Computed values

vdW-DF-C09 predicts that monoclinic InGaAsBi [Cm, #8] (on the lattice of InGaAsSb) (remark: doubtful) has a density of states within about 0.2 eV of the Fermi level of 0.047 states/eV per atom.
GGA-PBEsol predicts that V3PdCu3Mg [P4mm] (+2.4% biaxial strain in the (001) plane) has a strain normal to the (001) plane of -3.410 %.
r²SCAN gives In3GaN4 [Pm] a lowest optical phonon at the zone centre (negative if imaginary) of 86.22 cm⁻¹.
SCAN gives monoclinic Sc3Ga2Al3N8 [Cm, #8] a mean electron mass of 0.70 electron masses.
r²SCAN predicts that hexagonal TiMoCo6 [P-6m2, #187] has a volume of 11.1 Å³ per atom.
PET-MAD-S 1.6 (machine-learned potential) predicts that hexagonal Hf2Mo2CN3 [P-6m2, #187] has a shear modulus (Hill average) of 171.8 GPa, a Young's modulus (Hill average) of 426.9 GPa, an elastic constant C11 of 448.6 GPa, an elastic constant C12 of 152.3 GPa, an elastic constant C13 of 178.7 GPa and an elastic constant C33 of 598.2 GPa.
In experiments on VN (Fm-3m), the volume is 8.79 Å³/atom (diffraction). GGA-PBE gives rock-salt vanadium nitride [Fm-3m, #225] a volume of 8.7 Å³ per atom.
MACE-MPA-0 (machine-learned potential) gives monoclinic Pd3NiGe2Si2 [Pm, #6] (remark: without LO-TO splitting) a top optical phonon of 338 cm⁻¹.
GGA-PBE gives Pt2NiCu [P-6m2] a density of 15.35 g/cm³, a mean distance to the nearest neighbour of 2.663 Å, a lattice constant a of 2.720 Å, a lattice constant c of 8.653 Å and a mean distance from the Pt site to its 12 nearest neighbours of 2.696 Å.
GGA-PBE predicts that antiperovskite Co3SnC has a net moment of 0.35 μB per atom.
LDA gives orthorhombic AlGaAs2 [Pmn21, #31] a volume of 22.3 Å³ per atom.
PW91 predicts that a 2D form of Nb2SeTe3 (-0.8% uniaxial strain along a shortest lattice vector) has a work function of 5.11 eV.
r²SCAN gives tetragonal Al3C2F [P-4m2, #115] (remark: doubtful: it includes the strain energy of another functional's geometry) an energy of formation of -0.39 eV per atom.
RPBE gives tetragonal PbClBr [P4/nmm, #129] a theoretical smallest direct gap of 2.954 eV.
SevenNet-0 (machine-learned potential) gives cubic MoCoSi [F-43m, #216] a bulk modulus of 183 GPa.
GGA-PBE gives Sc4YN5 [R-3m] a volume of 12.1 Å³ per atom.
GGA-PBE gives SnGeSi4N8 [Pm] (+2.4% biaxial strain in the (001) plane) a longest distance from Sn to its first shell of neighbours of 2.045 Å and a strain normal to the (001) plane of -1.793 %.
When unstrained Cs2PtCl6 (Fm-3m) is measured, a = 10.215 Å (299 K, X-ray powder diffraction) and the density is 4.197 g/cm³. GGA-PBEsol predicts that vacancy-ordered double perovskite Cs2PtCl6 [Fm-3m] (+0.5% uniaxial strain along [111]) has a lattice constant a of 10.21 Å, a density of 4.209 g/cm³, a mean distance to the nearest neighbour of 2.608 Å, a shortest distance from Pt to its first shell of neighbours of 2.323 Å, a longest distance from Pt to its first shell of neighbours of 2.323 Å and a mean transverse strain of -0.102 %.
GGA-PBE gives NbBSi2 [R3m] an energy of formation of 0.09 eV per atom.
PET-OMat-S+D3(BJ) (machine-learned potential) predicts that HfGe5N8 [R-3m] has a volume of 10.6 Å³ per atom.
GGA-PBE gives ZrSiC2 [P63mc] an energy of formation of -0.01 eV per atom.
rVV10 predicts that NbMoTe4 [P-6m2] (-4.5% uniaxial strain along [11-20]) has a theoretical band gap of 0.00 eV.
PET-OMAD-S (machine-learned potential) predicts that monoclinic Ti7NbN8 [C2/m, #12] (+2% uniaxial strain along [100]) has a volume of 9.5 Å³ per atom.
WC predicts that rhombohedral PbBi6Se10 [R-3m, #166] (remark: doubtful: the gap is so narrow that the bands may be crossed or inverted) has a theoretical smallest direct gap of 0.120 eV.